compound  space group  case  functional  remark  result  observed
Cd4ZnGa  P4/mmm  -  HSE12+SOC  -  DOS near E_F (about ±0.2 eV) 0.279 states/eV per atom  -
CdAlPS  R3m  -  PBEsol  -  elastic stiffness constant C13 47.41 GPa; elastic stiffness constant C33 140.1 GPa; elastic stiffness constant C44 26.48 GPa; Poisson's ratio (Voigt–Reuss–Hill average) 0.317; speed of sound (longitudinal, polycrystalline) 5.514 km s⁻¹; speed of sound (shear waves, polycrystal) 2.856 km s⁻¹  -
Ga3In2Bi5  I-4m2  -  PBEsol  -  elastic stiffness constant C33 54.14 GPa; elastic stiffness constant C44 20.92 GPa; Poisson's ratio (Voigt–Reuss–Hill average) 0.319; speed of sound (longitudinal, polycrystalline) 2.899 km s⁻¹; speed of sound (shear waves, polycrystal) 1.495 km s⁻¹; elastic Debye temperature θ_D 153.6 K  -
ZrTaAu  P4/nmm  -  PET-OMAD-S (machine-learned potential)  -  ω_max(Γ) of the simulation cell 197.2 cm⁻¹  -
Sc3AlO  P63/mmc  -  WC  -  calculated bandgap energy 0.0 eV  -
Ba3La  P-6m2  -  SevenNet-0 (machine-learned potential)  -  lowest optical-branch frequency at the BZ center (negative for an imaginary mode) 18.64 cm⁻¹  -
Ti2InAl  I-4m2  -  MACE-MPA-0 (machine-learned potential)  without LO-TO splitting  maximum zone-center phonon frequency (no LO-TO splitting) 210 cm⁻¹  -
rocksalt NaCl  Fm-3m  biaxial ε_∥ = +2.4%, (110) plane  LDA  -  atomic volume 21 Å³/atom  unstrained NaCl (Fm-3m): volume 22.43 Å³/atom (diffraction)
PbMgCd2TeSSe2  P1  -  EV93  -  average electronic part of the relative permittivity 6.421; n_∞ (orientational average) 2.534  -
PbZn4SSe4  R3m  -  GW (G0W0@PBE)  -  calculated bandgap energy 1.0 eV  -
AlB2N3  Imm2  +2% biaxial strain in the (010) plane  PET-MAD-S 1.6+D3(BJ) (machine-learned potential)  -  strain energy 12.76 meV atom⁻¹; average in-plane stress (σ_xx + σ_yy)/2 (tensile > 0) 13.59 GPa  -
cotunnite-type ZrO2  Pnma  -  HSE06  -  calculated bandgap energy 4.5 eV  ZrO2 (phase not stated): band gap 5.6 eV (nominal reported gap)
Pb2GeSiO8  C2/m  -  r2SCAN  -  atomic volume 11 Å³/atom  -
MgCu  P4/mmm  with the lattice vectors of MgNi  PET-OMat-S (machine-learned potential)  doubtful: it relaxed to a cell whose proportions differ from the given one's by over 8%; without LO-TO splitting  maximum zone-center phonon frequency (no LO-TO splitting) 281 cm⁻¹  -
Nb6IrNi  Pm-3  -  LDA  -  E_form -0.2 eV atom⁻¹  -
SnCdSeTe  Pmn21  with the lattice vectors of SnGeSeTe  rVV10  -  average nearest-neighbour interatomic distance 2.811 Å; mean Cd-site bond distance (CN = 3) 2.895 Å  -